Crystal, Space group, Case, Functional, Result, experiment
InAl3P3As, "Pmm2, No. 25", -, HSE06, calculated Eg^dir 2.285 eV, -
Hf4CN3, "Pmmm, No. 47", -, r²SCAN+SOC, electronic DOS in a window of about ±0.2 eV centered on the Fermi energy 0.277 states/eV per atom, -
BaTiAs2O8, "P-3m1, No. 164", -, PBEsol, volume 15.2 A^3/atom, -
SnCdSe2, "P63mc, No. 186", -, HISS+SOC, calculated Eg^dir 1.838 eV, -
NaCl-type InP, -, -, PET-OMat-S (machine-learned potential), volume 21.2 A^3/atom, InP (F-43m): volume 25.03 Å³/atom (diffraction)
CaAg3Ga2, "Cmmm, No. 65", under biaxial strain of +1% in the (001) plane, HISS, electronic DOS in a window of about ±0.2 eV centered on the Fermi energy 0.260 states/eV per atom; total energy per atom referenced to zero strain 1.679 meV per atom; mean biaxial stress (tension positive) 1.301 GPa, -
MgY2Cu, "P4/mmm, No. 123", -, PBEsol, electronic DOS in a window of about ±0.2 eV centered on the Fermi energy 1.010 states/eV per atom; average band velocity magnitude at EF 2.809 10⁵ m/s; polycrystalline shear modulus in the Voigt-Reuss-Hill approximation 23.44 GPa; Young's modulus E in the Hill approximation 61.11 GPa; elastic tensor component C11 85.13 GPa; elastic tensor component C12 44.40 GPa, -
PdPtSn2S8, P-1, -, PET-OMAD-S+D3(BJ) (machine-learned potential), formation enthalpy -0.52 eV/atom, -
InSb, "P4/nmm, No. 129", -, LDA, volume 27.0 A^3/atom, InSb (F-43m): volume 34.12 Å³/atom (diffraction)
C15 TiCr2, -, uniaxially strained by -0.5% along [111], SCAN, electronic DOS in a window of about ±0.2 eV centered on the Fermi energy 0.500 states/eV per atom, -
Al4P3As, "R3m, No. 160", "(0001) biaxial strain, ε∥ = -1.5%, ε⊥ = 0", r2SCAN, calculated bandgap energy 1.52 eV, -
BiIn2SbTe6, Pm, -1.5% biaxial strain in the (001) plane, r²SCAN+D3(BJ), volume 32.2 A^3/atom, -
2H-MoTe2, "P63/mmc, No. 194", "[0001] axis strained by -1.5%, remaining dimensions unchanged", HSE06, calculated Eg^dir 1.399 eV, "MoTe2 (P63/mmc): smallest direct gap 1.06 eV (roughly, as the A exciton's energy, at an unstated temperature, by spectroscopic ellipsometry, on exfoliated multilayer flakes)"
Ca3As2P, "P-62m, No. 189", -, HSE06, calculated bandgap energy 0.50 eV, -
LaBi2O4Br, "P4/mmm, No. 123", uniaxially strained by +1.6% along [100], r2SCAN, low-frequency dielectric constant 37.5, -
HfZrN2, P63/mmc, -, PBEsol, unit-cell edge length a 3.172 Å; unit-cell parameter c 10.67 Å; calculated density 10.63 g/cm³; mean NN distance 2.243 Å, -
YAlO3, "Pnma, No. 62", external pressure of 9 GPa, BEEF-vdW, volume 10.0 A^3/atom, YAlO3 (P63/mmc) at ambient pressure: volume 12.34 Å³/atom (diffraction)
Al2AsSb, "P3m1, No. 156", under biaxial strain of -1% in the (0001) plane, PBE0, calculated Eg^dir 1.640 eV, -
LiBaSb, "P4/nmm, No. 129", -, HSE06, calculated Eg^dir 0.816 eV, -
Ta2V3Ge, "R-3m, No. 166", -, PBEsol, "wavenumber of the lowest-lying optical phonon at the Brillouin zone centre (negative if imaginary) 135.6 cm⁻¹; phonon-limited in-plane resistivity ρab at room temperature 73.28 uOhm cm; ρc (phonon-limited, 300 K) 61.33 uOhm cm; λ 0.781; mean free path le of conduction electrons at room temperature 1.964 nm", -
Li2CdPbBr6, "R3, No. 146", -, r2SCAN, calculated bandgap energy 3.44 eV, -
Mn4GaAl, Cmmm, -, PBEsol, θD^el 588.6 K, -
Fe2Pt3Ni, "C2/m, No. 12", -, r2SCAN, electronic DOS in a window of about ±0.2 eV centered on the Fermi energy 0.563 states/eV per atom; electron spin polarization in an energy window around EF -54.92 %; maximum site-projected spin moment 3.436 μ_B, -
Al2O3, Cmc21, +3% biaxial strain in the (001) plane, rigid-ion Morse (force field), volume 12.4 A^3/atom, unstrained Al2O3 (R-3c): volume 8.48 Å³/atom (diffraction)